* InScCu2O2Te2 (P4mm, No. 99): PBEsol (remark: without LO-TO splitting) highest-frequency Γ mode without LO–TO splitting 498 1/cm
* rhombohedral Bi, +3% uniaxial strain along [1-100]: HSE12s volume 36.2 A^3/atom; vs measured: unstrained Bi (R-3m): volume = 35.38 Å³/atom (diffraction)
* WHfS3Se (P3m1): vdW-DF-cx volume 19.8 A^3/atom
* Ta4AuIn3 (P4/mmm, No. 123): HSE06 formation enthalpy 0.09 eV/atom
* Ga7P4Sb3 (R3m): r2SCAN (remark: without LO-TO splitting) highest-frequency Γ mode without LO–TO splitting 364 1/cm
* K2TeO4 (I4/mmm, No. 139): mBEEF volume 15.1 A^3/atom; vs measured: K2TeO4 (Pnma): volume = 18.52 Å³/atom (diffraction)
* Ba2ZnO2Br2 (C2/m): PBEsol (remark: doubtful) m_h* (harmonic average over directions) 2.616 mₑ
* Cd4TaNbN6 (C2, No. 5): LDA volume 14.4 A^3/atom